Calculated properties

bcc iron by WC -> density of states within about 0.2 eV of the Fermi level 0.973 states/eV per atom, mean Fermi velocity 3.979 10⁵ m/s, spin polarisation near the Fermi level 46.47 %, largest spin moment on one atom 2.232 μB [measured: ordered moment 2.22 μB (bcc, for Fe, polarised neutron diffraction)]
Ag₃Pd (Pm3̄m, no. 221) by PET-MAD-S 1.6 (machine-learned potential) -> bulk modulus 100 GPa
Ca₂SnO₄ (calcium orthostannate) (Pbam, no. 55), (100) face, 8.6 Å film by HSE06@PBE -> theoretical band gap 3.23 eV [measured: bulk Ca2SnO4 (Pbam): band gap 5.05 eV]
AgCuS (silver copper sulfide) (Cmcm, no. 63), (100) face, 7.8 Å film by LDA (remark: doubtful: it includes the strain energy of another functional's geometry) -> surface energy 0.42 J/m2
(112̄0)-oriented Si₃C surface (R3m, no. 160), 4.9 Å film by LDA -> work function 5.16 eV
α-cristobalite GeO2 (P41212) by r2SCAN -> shear modulus (Hill average) 25.77 GPa, Young's modulus (Hill average) 54.51 GPa, elastic constant C11 48.92 GPa, elastic constant C12 2.56 GPa, elastic constant C13 9.67 GPa, elastic constant C33 43.18 GPa [measured: GeO2 (amorphous): Young's modulus 43 GPa; GeO2 (tetragonal, P42/mnm): shear modulus 150 GPa]
Sc₃InGa₄N₈ (P1, no. 1) by PET-MAD-S 1.6 (machine-learned potential) -> shear modulus (Hill average) 64.57 GPa, Young's modulus (Hill average) 170.3 GPa, highest zone-centre vibration of the computed cell 663.9 cm⁻¹, energy of mixing from InGaN2 and ScGaN2 in the Cm structure 13.06 meV/atom, Poisson's ratio (Hill average) 0.319, longitudinal speed of sound in a polycrystal 6.879 km/s
GeSe₂ (germanium diselenide), In substituting for Ge in a sheet, 1 in 12 by MACE-MPA-0 (machine-learned potential) -> substitution energy -0.50 eV
Li₂AgSn (Fm3̄m, no. 225), Pb substituting for Sn, 1 in 8 by MACE-MPA-0 (machine-learned potential) -> substitution energy 0.27 eV
ordered GaSe₀.₆₂₅S₀.₃₇₅ (P3m1, no. 156) by PBE+D4 (remark: doubtful: it includes the strain energy of another functional's geometry) -> formation energy -0.60 eV/atom
hexagonal CsMgCl3 (P63/mmc), (11-20) surface, 11.2 Å film by HSE06@PBE -> electron affinity 1.94 eV
β-silicon nitride by rVV10 -> theoretical band gap 4.27 eV [measured: Si3N4 (amorphous): band gap 5.0 eV (298 K)]
InAl₂N₃ (P3m1, no. 156), neutral N-site vacancy (site 3 of 6), 48-atom cell by AM05 (remark: doubtful) -> net spin moment of the cell 0.102 μB, largest spin moment on one atom 0.006 μB
(010)-oriented Pt₅NiSi₃ surface (Amm2, no. 38), 11.3 Å film by r2SCAN (remark: doubtful: it includes the strain energy of another functional's geometry) -> surface energy 1.51 J/m2
(110)-oriented half-Heusler MgCuSn surface, 6.6 Å film by PBE -> mean distance to the nearest neighbour 2.667 Å, distance between the film's outermost nuclei 4.597 Å, shortest distance between two atoms 2.631 Å
(010)-oriented ZrNb₃ surface (Cmmm, no. 65), 7.2 Å film by MACE-MPA-0 (machine-learned potential) -> surface energy 1.72 J/m2
ZrTaCN (R3m, no. 160) by MS2 -> theoretical band gap 0.00 eV
InSb (indium antimonide), (110) face, 14.1 Å film by PBE+D3 -> ionization potential 4.52 eV [measured: ionisation energy 4.77 eV (single crystal, (110) face, 300 K, p-type, 5e14 cm-3, photoelectric emission)]
(110)-oriented B11 TiAg surface (P4/nmm, no. 129), 8.1 Å film by r2SCAN -> theoretical band gap 0.00 eV
(010)-oriented Ti₂CSi surface (Pmc2₁, no. 26), 14.1 Å film by PBEsol -> theoretical band gap 0.00 eV
Cr3Si-type trimolybdenum silicide by LDA (remark: doubtful: it includes the strain energy of another functional's geometry) -> formation energy -0.30 eV/atom [measured: formation enthalpy -0.3016 eV/atom (cubic)]
calcite-type sodium nitrate, Hg substituting for Na, 1 in 8 by SCAN -> net spin moment of the cell 1 μB, largest spin moment on one atom 0.429 μB
NbN (niobium nitride), (10-10) film, about 8 Å thick, with Ta for the outermost Nb by PBE -> work function 3.96 eV
Bi₂Sb₂Se₃Te₃ (Pm, no. 6) by PBE+D3(BJ) -> bulk modulus 42 GPa
ScAlO₃ (scandium aluminate) (R32, no. 155) by MACE-MPA-0 (machine-learned potential) -> volume 10.3 Å³/atom [measured: ScAlO3 (Pnma): volume 9.30 Å³/atom (283 K, diffraction)]
TaNbTiVO₈ (Cm, no. 8) by rev-vdW-DF2 -> density of states within about 0.4 eV of the Fermi level 0.382 states/eV per atom, spin polarisation near the Fermi level 52.48 %, largest spin moment on one atom 1.776 μB
(112̄0)-oriented Ga₃AlPAs₃ surface (R3m, no. 160), 7.9 Å film by LDA -> electron affinity 4.21 eV
(001)-oriented W₂MoSi₆ surface (C222, no. 21), 19.8 Å film by PBEsol -> work function 4.35 eV
sphalerite-type cadmium selenide by WC -> theoretical band gap 0.44 eV [measured: band gap 1.7 eV (sphalerite, 300 K, direct)]
(100)-oriented Mg₂SnSiN₄ surface (I4̄, no. 82), 7.1 Å film by PBE -> mean distance to the nearest neighbour 1.862 Å, distance between the film's outermost nuclei 6.420 Å, shortest distance between two atoms 1.715 Å
La₄Se₃O₄ (Amm2, no. 38), neutral La-site vacancy (site 1 of 3), 33-atom cell, from the pure elements by optB86b-vdW (remark: doubtful: it includes the strain energy of another functional's geometry) -> formation energy 10.14 eV
Li2O (Fm-3m) by PBE -> lattice constant a 4.627 Å [measured: a = 4.619 Å (antifluorite)]